Computed values

With LDA, we obtain for ZrCl3 [P63/mcm] (+1.5% uniaxial strain along [1-100]) a strain energy E$_s$ of 0.519 meV/atom and a σ$_{uniaxial}$ (tensile > 0) of 0.411 GPa. Calculations on Cu$_2$O [Pn$\bar{3}$m] with PBEsol yield an incompressibility of 130 GPa. When it is measured, the bulk modulus is 105 GPa. With r2SCAN, we obtain for Au$_2$Cu$_2$In [P3m1] a DOS within ~0.2 eV of E$_F$ of 0.274 states/eV per atom. With r2SCAN, we obtain for LaVO$_2$S [P4/mmm] (under 4 GPa pressure) (remark: doubtful) a total magnetic moment per atom of 0.37 μB per atom. Calculations on CoWP [Pnma] (uniaxially strained by +0.5% along [010]) with PBEsol yield a DOS within ~0.4 eV of E$_F$ of 0.613 states/eV per atom, a strain energy E$_s$ of 0.209 meV/atom and a σ$_{uniaxial}$ (tensile > 0) of 1.284 GPa. With PBE, we obtain for HfSn$_3$S$_3$Se$_5$ [Pm] (remark: doubtful: it includes the strain energy of another functional's geometry) a ΔE$_f$ of -0.59 eV per atom. Calculations on RuCoNiSi$_6$ [Imm2] with PBE yield a DOS within ~0.2 eV of E$_F$ of 0.351 states/eV per atom. With SevenNet-0 (machine-learned potential), we obtain for Ni4Zn3Si3 [Pm] a ΔE$_f$ of -0.40 eV per atom. With PBE, we obtain for SiGe [P3m1] an a of 3.961 Å, a c-axis length of 9.704 Å, a crystallographic density D$_x$ of 3.805 g/cm^3 and a ⟨d$_{NN}$⟩ of 2.407 Å. With r2SCAN, we obtain for TaNb$_4$N$_5$ [Cm] (uniaxial ε_[001] = -3%, ε$_⊥$ = 0) a ⟨d$_{NN}$⟩ of 2.174 Å, a minimum first-shell coordination distance d$_{min}$ of N of 2.162 Å and a d$_{max}$ from N to its first coordination shell of 2.234 Å. With PBE+D3(BJ), we obtain for Sb$_2$Se$_3$ [Pnma] (uniaxially strained by +1.5% along [010]) an average volume per atom of 26.5 Å3/atom. As measured, unstrained Sb2Se3 (Pnma) has a volume of 27.09 Å³/atom (diffraction). Calculations on NbRu [P4/mmm] with SevenNet-l3i5 (machine-learned potential) yield an average volume per atom of 16.2 Å3/atom. In experiments on it, the volume is 15.88 Å³/atom (diffraction). Calculations on TaSbO$_5$ [I4mm] (under 5 GPa pressure) with PBEsol (remark: doubtful) yield a hole conductivity effective mass (directional harmonic mean) of 1.430 m_0. With PBEsol, we obtain for Fe$_2$CoNi [I$\bar{4}$m2] (uniaxially strained by -1.2% along [110]) an average volume per atom of 10.8 Å3/atom. With PBEsol+D3, we obtain for BPS$_4$ [I222] ((001)-plane biaxial strain: +3.6%) a strain energy E$_s$ of 14.05 meV/atom and a mean in-plane stress σ$_∥$ (positive = tensile) of 3.110 GPa. Calculations on CoNi$_2$Si$_6$ [P$\bar{3}$m1] (+6.75% shear deformation between [1$\bar{1}$00] and [0001]) with GFN1-xTB (tight binding) yield a strain energy E$_s$ of 3.114 meV/atom and a τ of 1.097 GPa. With WC, we obtain for CdZnTe$_2$ [P3m1] a calculated smallest valence-to-conduction band gap at the same k-point of 0.680 eV. With PBE, we obtain for Mg$_2$SSe [R3m] a calculated band gap E$_g$ of 2.75 eV. With r2SCAN, we obtain for NbWSe$_4$ [P$\bar{6}$m2] (keeping the NbWS$_4$ lattice) a DOS within ~0.2 eV of E$_F$ of 0.418 states/eV per atom. Calculations on CdCoO$_2$ [Pmc2$_1$] (in the ferromagnetic phase) with PBE+U yield a DOS within ~0.4 eV of E$_F$ of 0.098 states/eV per atom, a spin polarization near E$_F$ of -60.18 % and a maximum site-projected spin moment of 2.583 Bohr magnetons. Calculations on SnSiO4 [P2] (+1.6% biaxial strain in the (010) plane) with MACE-MPA-0 (machine-learned potential) yield an average volume per atom of 15.1 Å3/atom. With PBE, we obtain for InGaS$_3$ [R3c] ((0001)-plane biaxial strain: +0.8%) an ε$_⊥$ (normal to the (0001) plane) of -0.570 %. Calculations on TaNb$_3$Se$_8$ [P2/m] (uniaxially strained by +0.75% along [100]) with GFN1-xTB (tight binding) yield a DOS within ~0.4 eV of E$_F$ of 1.235 states/eV per atom, a strain energy E$_s$ of 0.269 meV/atom and a σ$_{uniaxial}$ (tensile > 0) of 0.769 GPa. With HSE06, we obtain for Sn$_2$SeTe [Pmn2$_1$] a calculated smallest valence-to-conduction band gap at the same k-point of 1.145 eV.